First-principles data

compound  symmetry  case  functional  V/N [Å^3/atom]  measured
tetragonal Li2SnTe4Zn  I-42m  -  r2SCAN+rVV10  30.6  -
tetragonal Co4Ge6Mn  I-42m  -  r2SCAN  14.4  -
triclinic O24Sc7V9  P1  -  r2SCAN+U  11.1  -
TiIrZn  Pnma  -  r2SCAN  14.7  -
CaPd3Si2  C2/m  -  r2SCAN  16.8  -
ScNi2Si2  I4/mmm  -  r2SCAN  13.7  -
α-cesium monoantimonide  P212121  -  r2SCAN  48.3  volume 46.16 Å³/atom (diffraction)
CPbTi2 MAX phase  -  -  PBEsol  15.2  -
HfCoSn  P-62c  no spin  r2SCAN  17.1  -
Ni2SiO4  Fd-3m  -  r2SCAN+U  9.3  volume 9.30 Å³/atom (293 K, diffraction)
hexagonal GaRbSn  P63/mmc  -  r2SCAN+rVV10  34.5  -
tetragonal MnPd3Zn12  P4/mmm  -  r2SCAN  13.9  -